HfTa2Nb2C5 (space group Cm, #8) by r2SCAN meta-GGA => E_form -0.82 eV per atom
Cu2InAlO4 (space group P-3m1, #164), neutral vacant O site (Va_O) (next to 1 Cu), supercell size: 32 atoms by DFT (PBEsol) => largest displacement of a host atom 0.248 Å
MgRuSn4 (space group I4/mcm, #140), neutral vacant Mg site (Va_Mg), supercell size: 24 atoms by r2SCAN meta-GGA => average outward relaxation of the first-neighbor shell around the defect -0.067 Å, largest displacement of a host atom 0.109 Å
AuCu3-type LuGa3 by r2SCAN meta-GGA => cell length a 4.170 Å; vs expt.: a = 4.19 Å (cubic AuCu3-type, powder X-ray diffraction)
L10 NiFe (space group P4/mmm, #123), (110) facet, 8.9 Å slab by DFT (PBEsol) => density of states within about 0.2 eV of the Fermi energy 0.857 states/eV per atom, largest atomic spin magnetic moment 2.974 μB
hexagonal Na3Bi (space group P63/mmc), (0001) surface, 11.2 Å film by HSE06 hybrid DFT => calculated energy gap 0.00 eV; vs expt.: Na3Bi (monolayer (single triple layer), (001) oriented, P63/mmc): band gap 0.44 eV (monolayer, film, 5 K, scanning tunnelling spectroscopy)
alpha-PbO (space group P4/nmm), sheet, 2 layers by PW91 => ionization energy 4.32 eV
zinc silicon nitride (space group P3m1, #156), (11-20) facet, 4.6 Å slab by DFT-LDA => ionization energy 5.93 eV